DFT results

Compound & Space group & System & Functional & Remark & Result & experiment \\
\hline
Ca2CuAuO4 & P4/mmm & - & HSE06 & - & ΔEf -1.52 eV/atom & - \\
Sc2Zn2Sn & Cmmm & - & vdW-DF3-opt1 & - & mean density of states in a window of roughly ±0.2 eV centred on EF 0.865 states/eV per atom & - \\
MgZn₂As₂ & P3̄m1 & - & r2SCAN & - & volume 19.0 Å³/atom & - \\
B4PAsSb2 & Pmm2 & - & PBEsol & - & lowest ω_opt(Γ) (< 0 if imaginary) 108.3 cm-1; mean κ_lat (T = 300 K) 147.4 W/m·K; mean phonon thermal conductivity κph at 300 K, excluding phonon-isotope scattering 180.1 W/m·K & - \\
kesterite-type Cu₂NiSnS₄ & - & - & r2SCAN & - & computed Eg 0.00 eV & Cu2NiSnS4 (phase not stated): optical gap 1.35 eV (direct, Cu-rich and Ni-poor film, Tauc plot) \\
AuCu₂PSe₄ & I4̄2m & - & r2SCAN+SOC & - & volume 21.6 Å³/atom & - \\
CoAl₂ & Cmcm & - & PBEsol & - & longitudinal wave velocity of the polycrystalline aggregate 6.917 km s⁻¹; S-wave velocity of the polycrystalline material 3.639 km s⁻¹; elastic Debye temperature θD 520.1 K & - \\
ScTeSe & P1 & - & HSE06 & - & computed Eg 0.00 eV & - \\
CsNaLiF₃ & I4mm & - & RPA@r2SCAN & doubtful: the cell and its end members may not have kept one structure & enthalpy of mixing ΔH_mix from the Immm end members CsNa₂F₃ and CsLi₂F₃ 13.38 meV per atom & - \\
ScGaN₂ & Pmm2 & on the lattice of ScInN2 & TASK & - & computed lowest direct bandgap 1.727 eV & - \\
Sr3CaAu & Pm-3m & - & vdW-DF-cx & - & volume 42.9 Å³/atom & - \\
Ag₂HgSnS₂Se₂ & Fmm2 & -2.4% biaxial strain in the (001) plane & PBEsol0 & - & computed lowest direct bandgap 1.123 eV & - \\
MgLaScIn & F4̄3m & - & r2SCAN & - & mean density of states in a window of roughly ±0.2 eV centred on EF 0.725 states/eV per atom; average Fermi velocity 2.901 10⁵ m/s; intraband plasma frequency ωp (isotropic average) 2.480 eV; orientation-averaged ρλ product 24.06 10⁻¹⁶ Ω m² & - \\
MgHgTe₂ & Pmn2₁ & at 4 GPa & PET-MAD-S 1.6 (machine-learned potential) & without LO-TO splitting & ω_max(Γ) 299 cm-1 & - \\
SnCd₅Se₅Te & P3m1 & - & r2SCAN & - & crystal density 6.803 g/cm3; avg. NN distance rNN 2.879 angstrom; a 4.110 angstrom; cell parameter along the c axis 20.08 angstrom; average distance from the Cd site to the atoms in its nearest-neighbour shell 2.884 angstrom & - \\
Zr₆Ag₃Al₂In & Cmmm & - & AM05 & doubtful: it includes the strain energy of another functional's geometry & ΔEf -0.27 eV/atom & - \\
Mn₂NiPt₉ & P3̄m1 & +2.4% biaxial strain in the (0001) plane & PBEsol & - & volume 14.8 Å³/atom & - \\
Sr₂IrAgC & P4/mmm & - & r2SCAN & - & volume 23.4 Å³/atom & - \\
TiNbO₄ & I4̄m2 & - & HSE06 & - & magnetic moment per atom 0.15 μ_B/atom & - \\
WVC₂ & R3̄m & - & PBEsol & - & in-plane ρ0 × λ (⊥ c) 5.674 10⁻¹⁶ Ω m²; ρλ along the c-axis 5.998 10⁻¹⁶ Ω m² & - \\
Hf₃ZrN₄ & Pmmm & - & PBEsol & - & intrinsic resistivity at 300 K 12.2 μΩ cm & - \\
Ga₂AsN & P4̄m2 & - & PBEsol & - & volume 16.4 Å³/atom & - \\
CsLuSeTe & R3m & - & DD-PBE0 & - & computed Eg 2.34 eV & - \\
La₃P₂S & P3̄m1 & - & r2SCAN & - & ΔEf -2.09 eV/atom & - \\
In₅Al₂As₄P₃ & R3m & +4.5% shear strain between [1-100] and [0001] & PET-MAD-S 1.6 (machine-learned potential) & without LO-TO splitting & ω_max(Γ) 429 cm-1 & - \\
Na₂GeBr₂Cl₂ & Cmmm & - & PBEsol & - & B0 17 GPa & - \\
Li2AlGaI8 & C2 & -1.5% uniaxial strain along [001] & PBEsol & - & lowest ω_opt(Γ) (< 0 if imaginary) 21.70 cm-1; average high-frequency dielectric constant 3.828; n_avg (long-wavelength limit, mean over directions) 1.956 & - \\
VPt₅ & Cmmm & on the lattice of TiPt5 & SevenNet-0 (machine-learned potential) & - & lowest ω_opt(Γ) (< 0 if imaginary) 49.19 cm-1 & - \\
Ti2GaN & P63/mmc & - & PBEsol+SOC & doubtful: it includes the strain energy of another functional's geometry & ΔEf -1.35 eV/atom & - \\
YSeF & P-6m2 & - & LDA & - & volume 17.2 Å³/atom & YSeF (Pnma): volume 21.28 Å³/atom (diffraction) \\
PbGe₄S₂Se₃ & R3m & - & HSE06 & - & computed Eg 0.82 eV & - \\
CoSnSi & P2₁/m & - & AM05 & - & mean density of states in a window of roughly ±0.2 eV centred on EF 0.346 states/eV per atom & - \\